Simulation summary

lithium nickel phosphate in Pnma was studied in r²SCAN+U (remark: the highest polar mode's), where its TO phonon at Γ equals 1139 cm⁻¹.

CaFe2O4-type strontium indium oxide was studied in r²SCAN+D4, where its formation energy equals -2.29 eV per atom.

cristobalite-like boron orthophosphate was studied in DFT-HSE06, where its lattice constant a equals 4.388 Å and its lattice constant c equals 6.651 Å. Measurements on it find a = 4.332, c = 6.64 Å (high-cristobalite type, X-ray diffraction).

zincblende magnesium monosulfide was studied in DFT-HSE06, where its formation energy equals -1.56 eV per atom. In experiments on MgS (Fm-3m), the formation enthalpy is -346 kJ/mol (298.15 K).

palladium ditelluride in P-3m1 (cell and ions relaxed in r2SCAN+rVV10) was studied in mBJ, where its calculated band gap equals 0.00 eV. Experimentally, it has a band gap of 0 eV (a metal, no gap).

Within revPBE+D3, magnesium tetraboride in Pnma is found to have a formation energy of -0.18 eV per atom. Measurements on it find a formation enthalpy of -25.1 kcal/mol (298 K, high-temperature equilibrium).

tetragonal dimanganese boride was studied in DFT-r2SCAN, where its volume equals 9.2 Å³ per atom. Experiment gives it a volume of 9.29 Å³/atom (diffraction).

Within DFT-PBE, fluorite europous fluoride is found to have a spin moment of Eu of 6.75 μB.

Within r²SCAN+D3, A15 Nb3Ge in Pm-3n is found to have a volume of 16.8 Å³ per atom. Experiment gives it a volume of 17.25 Å³/atom (diffraction).

Within rVV10, pyrochlore Y2Ti2O7 in Fd-3m is found to have a lattice constant a of 10.193 Å. Experiment gives it a = 10.093 Å (pyrochlore, 273 K, regression of lattice parameter data, value at 0 C).

Within BEEF-vdW, Cu2MnAl Heusler alloy in Fm-3m is found to have a net magnetic moment of 0.91 μB per atom. Measurements on it find a saturation moment per atom of 1.02 μB (0 K).

Within rev-vdW-DF2, åkermanite (dicalcium magnesium disilicate) is found to have an isotropic shear modulus of 38.5 GPa, an isotropic Young's modulus of 101 GPa, an isotropic Poisson's ratio of 0.316, an elastic constant C11 of 150 GPa, an elastic constant C12 of 84.2 GPa and an elastic constant C13 of 51.2 GPa. When Ca2MgSi2O7 (P-421m) is measured, the C11 is 175 GPa (295 K, piezoelectric resonance) and the C13 is 66 GPa (295 K, piezoelectric resonance).

Within revPBE+D3, zinc-blende ZnTe is found to have a TO phonon at Γ of 187 cm⁻¹. As measured, it has a zone-centre TO phonon of 177 cm⁻¹ (300 K).

Within DFT (LDA), nickel hexathiohypodiphosphate in C2/m is found to have a lattice constant a of 5.671 Å, a lattice constant b of 9.836 Å, a lattice constant c of 6.319 Å and a cell angle β of 106.78 degrees. In the lab, NiPS3 (C2/m) shows a = 5.816, b = 10.074, c = 6.621 Å (monoclinic layered, single crystal, 293 K, single-crystal XRD, on the paper's own axes).

Within DFT-PBE, rock-salt cobaltous oxide is found to have a formation energy of -0.60 eV per atom. Experimentally, CoO (Fm-3m) has a formation enthalpy of -237.9 kJ/mol.

hexagonal close-packed technetium was studied in PBE+D3, where its longitudinal speed of sound equals 6.69 km/s, its transverse speed of sound equals 3.59 km/s and its Debye temperature equals 494 K. As measured, Tc (P63/mmc) has a longitudinal speed of sound of 6220 m/s (hcp, polycrystal, 298 K), a transverse speed of sound of 3270 m/s, or 3.27 km/s (hcp, polycrystal, 298 K) and a Debye temperature of 411 K (A3).

Within BLYP, Ca4Al6WO16 (calcium aluminum tungsten oxide) in I-43m is found to have a lattice constant a of 9.504 Å. Experiment gives it a = 9.29 Å (diffraction).

Y3Fe5O12 garnet was studied in DFT-PBE, where its bulk modulus equals 146 GPa. Experimentally, it has a bulk modulus of 163.1 GPa (garnet, single crystal, 298 K, from single-crystal stiffnesses).

Within PET-MAD (a learned potential that was trained on r²SCAN), at its own relaxed structure and not DFT's, L12 Pd3Sn is found to have a volume of 16.1 Å³ per atom. In experiments on it, the volume is 15.71 Å³/atom (diffraction).

Within r²SCAN0, rock-salt europium sulphide is found to have a Debye temperature of 284 K. When EuS (Fm-3m) is measured, the Debye temperature is 205 K (NaCl type, diffraction, from X-ray Debye-Waller factors).

Within B3LYP, sodium lutetium sulfide in R-3m is found to have a formation energy of -2.10 eV per atom.

gamma(H)-Bi2MoO6 was studied in BLYP (remark: it relaxed far from the starting structure), where its calculated band gap equals 2.93 eV. Experiment gives Bi2MoO6 (Pca21) a band gap of 2.7 eV (direct, approximate).

Within vdW-DF-cx, chalcopyrite cadmium tin diarsenide is found to have a volume of 28.1 Å³ per atom.

Cs2ZnGe3Se8 in P212121 (cell and ions relaxed in r2SCAN+rVV10) was studied in G0W0@r²SCAN, plus r²SCAN's shift by spin-orbit coupling, where its calculated band gap equals 2.81 eV. Experimentally, it has a band gap of 2.31 eV (orthorhombic).

Within G0W0@PBE, tetragonal thallium indium selenide (cell and ions relaxed in r2SCAN+rVV10) is found to have a calculated least direct gap of 1.36 eV. As measured, TlInSe2 (I4/mcm) has a smallest direct gap of 1.36 eV (TlSe type, single crystal, forbidden direct transition fit, optical absorption).

Within G0W0@PBE, Cd12Ge17B8O58 in P-4 (geometry optimized with r2SCAN) is found to have a calculated least direct gap of 4.37 eV.

Na2Te in Fm-3m (on the r2SCAN+rVV10 structure) was studied in G0W0@PBE, where its calculated least direct gap equals 3.64 eV.

Within PBE0, monoclinic molybdenum(IV) oxide in P21/c is found to have a volume of 10.9 Å³ per atom. In the lab, it shows a volume of 10.96 Å³/atom (diffraction).

Within r²SCAN0, GdRh2Si2 (gadolinium rhodium silicide) in I4/mmm is found to have a spin moment of Gd of 7.20 μB.

wolframite-type magnesium wolframate in P2/c was studied in optB88-vdW, where its lattice constant a equals 4.703 Å, its lattice constant b equals 5.721 Å, its lattice constant c equals 4.958 Å and its cell angle β equals 90.52 degrees. When MgWO4 (P2/c) is measured, a = 4.686, b = 5.674, c = 4.927 Å (powder XRD, on the paper's own axes).

Within vdW-DF2, cubanite (CuFe2S3) in Pnma is found to have a lattice constant a of 6.408 Å, a lattice constant b of 11.328 Å and a lattice constant c of 6.569 Å. In the lab, it shows a = 6.22, b = 11.1, c = 6.46 Å (diffraction, on the paper's own axes).

Within HSE06+D3, brownmillerite-type dicalcium ferrite is found to have a lattice constant a of 5.393 Å, a lattice constant b of 14.564 Å and a lattice constant c of 5.550 Å. As measured, it has a = 5.39, b = 14.68, c = 5.64 Å (diffraction, on the paper's own axes).